Computed values

[DFT (r2SCAN)] Ag3Sb (Pmm2), +0.8% uniaxial strain along [100]: computed energy gap = 0.00 eV [experimental value: unstrained Ag3Sb (phase not stated): band gap = 0 eV (metallic, no gap)]
[DFT (r2SCAN)] In2PSb (P-4m2) (remark: doubtful: so small a gap may close between the k-points): computed energy gap = 0.07 eV
[HSE06@PBE] InGaS₂, nanosheet: computed energy gap = 2.96 eV
[r2SCAN+rVV10] AlB₂As₃ (Cmcm): computed energy gap = 0.52 eV
[HSE06@PBE] Al₄P₃As (Cm), uniaxially strained by -3.6% along [010]: computed energy gap = 1.79 eV
[AM05] Rb₂HgF₄ (I4/mmm): computed energy gap = 2.18 eV
[GW (G₀W₀@PBE)] cubic perovskite lead metastannate: computed energy gap = 2.75 eV [experimental value: PbSnO3 (Fd-3m): band gap = 2.8 eV (powder, UV-vis diffuse reflectance)]
[MS2] BiSbS₃, nanosheet: computed energy gap = 0.90 eV
[DFT (r2SCAN)] Nb₅Mn₅Si₆ (P31m), 4 GPa: computed energy gap = 0.00 eV
[HSE06@PBE] BiSbSe₂Te (R3m), uniaxially strained by -1% along [1-100] (remark: doubtful: the gap is so narrow that the bands may be crossed or inverted): computed energy gap = 0.06 eV [experimental value: unstrained BiSbSe2Te (alloy, R-3m): band gap = 0.16 eV (300 K, onset of infrared transmittance)]
[vdW-DF-cx] ZrVWC₂ (R3m): computed energy gap = 0.00 eV
[DFT (r2SCAN)] AlCu (R-3m), +1% biaxial strain in the (10-10) plane, other dimensions held: computed energy gap = 0.00 eV [experimental value: unstrained AlCu (C2/m): band gap = 0 eV (metallic, no gap)]
[DFT (r2SCAN)] Mo₂Se₃Te (P3m1), (0001) biaxial strain, ε = -1.2%: computed energy gap = 0.49 eV [experimental value: Mo2Se3Te (alloy, P63/mmc): optical gap = 1.42 eV (1 layer, photoluminescence peak)]
[PBE0] YGaAlN₃ (P3m1): computed energy gap = 2.84 eV
[r2SCAN+rVV10] NbTeF₂ (P4/mmm): computed energy gap = 0.00 eV
[B3LYP] WMoTe₄ (P-6m2), 4.5 GPa: computed energy gap = 1.36 eV
[HSE06@PBE] K5NaSe3 (P-62m): computed energy gap = 2.01 eV
[DFT (r2SCAN)] YAlO3 (R32), +1.2% uniaxial strain along [1-100]: computed energy gap = 4.76 eV
[WC] TiV₃O₈ (Cm): computed energy gap = 0.00 eV
[PBEsol+D3] Sb₈Se₃S (P3m1): computed energy gap = 0.00 eV
[HSE06@PBE] Sn5S3Se7 (Cm), +4.5% shear strain between [010] and [100]: computed energy gap = 1.06 eV
[DFT (PBEsol)] zinc-blende hafnium mononitride, (110) biaxial strain, ε = +2%: computed energy gap = 0.00 eV [experimental value: unstrained HfN (Fm-3m): band gap = 0 eV (a metal, no gap)]
[r2SCAN+rVV10] NbW2Mo3 (Cmm2), +3% biaxial strain in the (010) plane: computed energy gap = 0.00 eV
[HSE06@PBE] InGa₃Te₄ (P3m1): computed energy gap = 0.63 eV
[HSEsol] Ba2TiSnO6 (Amm2): computed energy gap = 3.79 eV
[hybrid DFT (HSE06)] ZrVN₂ (Pmm2): computed energy gap = 0.00 eV
[SCAN] TiMo₅ (P2/m): computed energy gap = 0.00 eV
[DFT-LDA] Sr₃W₂O₉ (R-3c): computed energy gap = 3.24 eV
[hybrid DFT (HSE06)] Al₅P₃Sb₂ (R3m): computed energy gap = 1.06 eV
[hybrid DFT (HSE06)] diamond cubic silicon: computed energy gap = 1.17 eV [experimental value: band gap = 1.17 eV (indirect)]
[DFT-LDA] VNiGeSi (Pm): computed energy gap = 0.00 eV
[WC] CoPt₂NiAl₄ (I4mm): computed energy gap = 0.00 eV